Computed values

compound  symmetry  system  functional  remark  highest phonon wavenumber at q = 0 (without LO–TO splitting) [cm-1]  experimental value
Al3PAs2  Imm2  -  PET-OMat-S (machine-learned potential)  without LO-TO splitting  409  -
LiCl  P63mc  +1.5% shear strain between [0001] and [11-20]  PET-MAD-S 1.6 (machine-learned potential)  without LO-TO splitting  371  LiCl (Fm-3m): highest zone-centre phonon = 201 cm⁻¹ (film, far-infrared transmission)
CsAu  Pm-3m  -1.5% uniaxial strain along [111]  LDA  without LO-TO splitting  74  -
tetragonal BaCa<sub>2</sub>PbSe  P4/mmm  -  WC  without LO-TO splitting  295  -
beta-PtO2  Pnnm  -  GGA-PBE  without LO-TO splitting  669  PtO2 (α, P-3m1): highest zone-centre phonon = 560 cm⁻¹ (Eg, highest of Raman-active modes only, Raman scattering)
hexagonal ZrCrN<sub>2</sub>  P-6  -  SevenNet-l3i5 (machine-learned potential)  without LO-TO splitting  701  -
trigonal ordered Cd<sub>0.5</sub>Zn<sub>0.5</sub>O  P3m1  -  LDA  without LO-TO splitting  581  -
tetragonal AuBr (gold(I) bromide)  P4<sub>2</sub>/ncm  -1.5% axial strain in the [100] direction  PBE+D3(BJ)  without LO-TO splitting  239  -